Calculations on Pt3HgIn2 in #123 with PET-MAD-S 1.6 (machine-learned potential) yield a mean atomic volume of 17.6 Å3/atom.
With r2SCAN+D3(BJ), we obtain for Ta2ZrS2Se4 in #156 a mean atomic volume of 22.9 Å3/atom.
In the lab, Au3Cd (P4/mmm) shows a volume of 17.46 Å³/atom (diffraction). Calculations on Au3Cd in #139 with PET-MAD-S 1.6 (machine-learned potential) yield a mean atomic volume of 18.2 Å3/atom.
With hybrid DFT (HSE06), we obtain for Ca3SeO6 in #148 a mean atomic volume of 12.2 Å3/atom.